First-principles data

formula  symmetry  system  lab value  theory  remark  result
CoCu3Al  P213  -  -  DFT-PBE  -  volume 12 A^3/atom
GdLuTe2  R-3m  -  -  PET-OMat-S (machine-learned potential)  -  B0 58 GPa
Zn2CaP2  P-3m1  -2% uniaxial strain parallel to [0001]  unstrained Zn2CaP2 (P-3m1): volume 19.31 Å³/atom (diffraction)  PET-MAD-S 1.6+D3(BJ) (machine-learned potential)  -  volume 18 A^3/atom
PtCo3Si4  R3  +2% strain along the [0001] axis, no transverse cell relaxation  -  DFT-PBE  -  mean distance to the closest neighbouring atom 2.377 Å; minimum first-shell distance around Pt 2.440 Å; maximum first-shell bond length around platinum 2.818 Å
pyrite-type GeO2  -  -  GeO2 (P42/mnm): volume 9.20 Å³/atom (diffraction)  rigid-ion Morse (force field)  -  volume 9 A^3/atom
NbTaLi2O6  R-3  -  -  DFT-PBEsol  -  length of lattice vector a 5.166 Å; c-axis length 13.73 Å; crystal density 6.025 g/cm^3; mean distance to the closest neighbouring atom 1.982 Å; minimum first-shell distance around Nb 1.979 Å; maximum first-shell bond length around niobium 1.979 Å
CsCu2Cl3  Cmcm  +1.6% biaxial strain in the (001) plane, other dimensions held  -  DFT-PBEsol  -  electron band mass 0.41 m_0
AlVB4  Pmmm  -  -  DFT-PBE  -  density of states N(E) averaged over approximately EF ± 0.2 eV 0.323 states/eV per atom; modulus of rigidity (Hill average) 170.5 GPa; Young's modulus (Voigt–Reuss–Hill average) 413.2 GPa
γ′-Fe4C  -  +2.4% strain along the [110] axis, no transverse cell relaxation  -  DFT-PBE  -  magnetization M 1.7 μ_B/atom
Sr2HfNbO6  P4/mmm  -  -  MACE-MPA-0 (machine-learned potential)  -  lowest zone-center optical phonon frequency (negative if imaginary) -44.12 cm^-1
BiSnSbS4  I-4m2  -  -  DFT-PBE  -  length of lattice vector a 5.669 Å; c-axis length 11.28 Å; crystal density 5.294 g/cm^3; mean distance to the closest neighbouring atom 2.778 Å; minimum first-shell distance around S 2.724 Å; maximum first-shell bond length around sulfur 2.914 Å
In2Ni  I4/mcm  -  -  DFT (r2SCAN)  doubtful: it includes the strain energy of another functional's geometry  E_f -0.1 eV atom⁻¹
SnO2  P6222  -  SnO2 (P42/mnm): band gap 3.6 eV (bulk)  HSE06@PBE  -  computed band gap 3.5 eV
1T-HfS2  P-3m1  +0.5% biaxial strain in the (0001) plane  -  PBE+D3(BJ)  -  volume 22 A^3/atom
AlCrB3  Cm  -  -  MACE-MPA-0 (machine-learned potential)  -  volume 9 A^3/atom
sinoite (Si2N2O)  -  -  -  BLYP+D3  -  hole effective mass mh* harmonically averaged over directions 2.117 m_0
CuH4CoO4  P-1  +1.6% uniaxial strain parallel to [100]  -  rVV10  -  length of lattice vector a 3.355 Å; unit-cell parameter b 4.588 Å; c-axis length 5.466 Å; crystal density 3.797 g/cm^3; mean distance to the closest neighbouring atom 1.187 Å; minimum first-shell distance around Cu 1.998 Å
Zr2PbBaO6  Fm-3m  -  -  DFT-PBEsol  -  modulus of rigidity (Hill average) 89.94 GPa; Young's modulus (Voigt–Reuss–Hill average) 228.6 GPa; second-order elastic constant C11 322.4 GPa; second-order elastic constant C12 88.11 GPa; second-order elastic constant C44 75.30 GPa
NbWAl6  P4/mmm  at 16 GPa  -  rev-vdW-DF2  -  density of states N(E) averaged over approximately EF ± 0.2 eV 0.397 states/eV per atom
PtCoFe2B2  Pma2  -  -  DFT-PBEsol  -  crystal density 11.23 g/cm^3; mean distance to the closest neighbouring atom 2.140 Å; length of lattice vector a 4.401 Å; unit-cell parameter b 5.080 Å; c-axis length 5.123 Å; ⟨d⟩ from the Pt site to its 15 NNs 2.582 Å
Fe2LiNaF6  Amm2  collinear AFM, moments changing sign from one (100) plane to the next  -  DFT-PBEsol  -  volume 11 A^3/atom
Zn2SeTe  P-4m2  +1% uniaxial strain along [110]  -  DFT-PBE  -  E_strained − E_unstrained 0.314 meV per atom; uniaxial stress (tension positive) 0.440 GPa
Cu3MgS4  P4mm  at 8 GPa  -  DFT-PBE  -  dilatation ΔV/V -15.36 %
ordered Ge0.5Si0.5O2  Cmmm  -  -  HSE03  -  computed band gap 4.7 eV